According to HSE06 hybrid DFT, Si_{Ge} in Hf₃Ru₄Ge (Pmmm, orthorhombic) (1 out of 4) has a near-Fermi-level density of states (DOS, window half-width ≈ 0.4 eV) of 0.092 states/eV per atom.
According to AM05, the (100) face of K₂CdSbH (P2₁/m, monoclinic) (14.1-Å-thick slab) has an electron affinity χ of 0.42 eV.
According to DFT (PBEsol), a neutral O interstitial in BaSr2Zn (C2/m) (32-atom cell) has a near-Fermi-level density of states (DOS, window half-width ≈ 0.4 eV) of 0.945 states/eV per atom.
At the r2SCAN meta-GGA level, the (010) face of Zr₂Ru₃PdSi₃ (Amm2, orthorhombic) (5.4-Å-thick slab) shows a surface formation energy of 2.42 J/m².
According to DFT (PBEsol), Y₄PdAg₂Ga (R3̄m, rhombohedral) has an incompressibility of 81 GPa.
According to HSE06 hybrid DFT, YZrP₂ (R3̄m, rhombohedral) has a near-Fermi-level density of states (DOS, window half-width ≈ 0.2 eV) of 0.328 states/eV per atom and an average band velocity magnitude at EF of 7.359 10⁵ m/s.
In experiments on H4NF (P63mc), the volume is 10.17 Å³/atom (diffraction). According to rVV10, H₄NF (P4̄3m, cubic) has a V/N of 5.9 Å3/atom.
At the vdW-DF2 level, the (112̄0) face of PtCuAl (P3̄m1, trigonal) (8.5-Å-thick slab) (remark: doubtful: it includes the strain energy of another functional's geometry) shows a surface formation energy of 0.77 J/m².
At the DFT-LDA level, neutral V_{S} (next to 1 Ta and 2 W) in a sheet of TaW₂SnS₈ (calculated in a cell of 36 atoms) (remark: doubtful) shows an E_vac − EF of 6.00 eV.
According to DFT (PBEsol), Fe_{Cd} in wurtzite cadmium selenide (1 out of 18) (remark: doubtful: the moment doesn't fit the electron count, so bands are partly filled on this k-mesh) has a net μ_spin per cell of 4.25 μB and a largest single-site spin moment (m_max) of 3.324 μB.
At the DFT (PBEsol) level, neutral V_{P} in CsCaP (P4/nmm, tetragonal) (calculated in a cell of 48 atoms) (remark: doubtful: the moment doesn't fit the electron count, so bands are partly filled on this k-mesh) shows a net μ_spin per cell of 0.567 μB and a largest single-site spin moment (m_max) of 0.030 μB.
According to r2SCAN meta-GGA, the (11-20) surface of ZnNbF6 (R-3) (10.5 Å film) (remark: doubtful: the gap is so narrow that the bands may be crossed or inverted) has a calculated E_gap of 0.08 eV.
At the DFT-LDA level, Ba₃PdO₄ (I4/mmm, tetragonal) shows an optical absorption threshold at 10 per micron of 3.128 eV, a reflectance at 589 nm of 21.43 %, an optical constant n at 589 nm of 2.724, an optical extinction coefficient at a wavelength of 589 nm of 0.010, an optical constant n at 193 nm of 1.925 and an optical extinction coefficient at a wavelength of 193 nm of 1.175.
At the r2SCAN meta-GGA level, the (110) surface of VWGe4 (C2/m) (9.1 Å film) shows a surface formation energy of 1.63 J/m².
At the r2SCAN meta-GGA level, the (110) face of Rb₂Cu₂HfTe₄ (C2/m, monoclinic) (11.9-Å-thick slab) shows a valence band maximum below the vacuum level of 4.26 eV.
According to r2SCAN+D3(BJ), Nb_{V} in 1T-vanadium diselenide (1 out of 9) has a cell length a of 3.430 angstrom, a unit cell dimension c of 6.077 angstrom, an average distance from the impurity site to the 6 nearest atoms of 2.561 angstrom and a relative change in mean atomic volume of 1.740 %.
According to DFT (PBEsol), Mn_{Ni} in KNa₂NiO₂ (I4/mmm, tetragonal) (1 out of 5) (remark: doubtful: two programs disagree under PBEsol) has a largest single-site spin moment (m_max) of 3.212 μB.
At the DFT-LDA level, La₂NiN₂ (I4/mmm, tetragonal) shows a near-Fermi-level density of states (DOS, window half-width ≈ 0.4 eV) of 0.386 states/eV per atom.
At the r2SCAN meta-GGA level, Si_{P} (site 2 of 2) in In₆NP₄As (R3, rhombohedral) (1 out of 8) shows a cell length a of 7.082 angstrom, a unit cell dimension c of 20.11 angstrom, an average distance from the impurity site to the 4 nearest atoms of 2.569 angstrom and a relative change in mean atomic volume of 0.742 %.
At the AM05 level, Ba4Pd4Li3AgZn4 (R3m) shows a V/N of 23.8 Å3/atom.
According to EAM (force field), Ag₂Cu₃ (R3̄m, rhombohedral) has a V/N of 14.4 Å3/atom.
According to optB88-vdW, the (112̄0) face of diniobium carbide (P3̄m1, trigonal) (6.2-Å-thick slab) has an E_vac − EF of 3.18 eV.
According to r2SCAN meta-GGA, neutral V_{Zn} (site 3 of 3) in Cd₄Zn₃Te₇ (Imm2, orthorhombic) (calculated in a cell of 28 atoms) (remark: doubtful) has a net μ_spin per cell of 0.292 μB and a largest single-site spin moment (m_max) of 0.064 μB.
According to PET-OMat-S (machine-learned potential), HfNb₄MoN₆ (R3, rhombohedral) has a Hill-averaged shear modulus GH of 172.3 GPa, a polycrystalline Young's modulus (Hill) of 437.7 GPa, a stiffness matrix element C11 of 531.1 GPa, a stiffness matrix element C12 of 215.1 GPa, a stiffness matrix element C13 of 196.7 GPa and a stiffness matrix element C33 of 581.8 GPa.
According to SevenNet-0 (machine-learned potential), Ag₆Al (R3̄, rhombohedral) has a stiffness matrix element C44 of 13.78 GPa, a ν_VRH of 0.421, a longitudinal sound velocity vl (polycrystalline) of 3.514 km/s, a transverse wave speed cT in a polycrystalline solid of 1.299 km/s and a Debye temperature ΘD from the average sound velocity of 168.7 K.
According to HSE03, Mg_{Ca} in CaNiCu₄ (P6̄m2, hexagonal) (doped with 16.7% magnesium) (remark: doubtful: the k-mesh, or the interpolation on it, may be too coarse) has a near-Fermi-level density of states (DOS, window half-width ≈ 0.4 eV) of 0.273 states/eV per atom.
At the r2SCAN+D3(BJ) level, a sheet of MnV2S6 (C2/m) (2 layers) shows a near-Fermi-level density of states (DOS, window half-width ≈ 0.2 eV) of 0.472 states/eV per atom, a spin polarization ratio near the Fermi energy of 46.45 % and a largest single-site spin moment (m_max) of 3.126 μB.
At the PET-MAD-S 1.6+D3(BJ) (machine-learned potential) level, Cs₄Ga₂H₈ClF (I4/mmm, tetragonal) shows a ΔEf of -0.60 eV per atom.
According to HSE06 hybrid DFT, the (001) face of SrZnCl₄ (I4₁/a, tetragonal) (3.6-Å-thick slab) has an electron affinity χ of 2.48 eV.
According to PET-OMat-S (machine-learned potential), MnAl₅ (P6̄2m, hexagonal) has a ΔEf of -0.14 eV per atom.
At the rVV10 level, neutral Vac_{Se} (next to 1 Mo and 2 V) in MoVSe₄ (Pmma, orthorhombic) (calculated in a cell of 24 atoms) shows a near-Fermi-level density of states (DOS, window half-width ≈ 0.4 eV) of 0.569 states/eV per atom, a spin polarization ratio near the Fermi energy of -6.05 % and a largest single-site spin moment (m_max) of 0.464 μB.
At the r2SCAN+D3(BJ) level, Na substituting for Cu in Cu2GeS3 (Imm2) (10% Na) shows a near-Fermi-level density of states (DOS, window half-width ≈ 0.4 eV) of 0.102 states/eV per atom.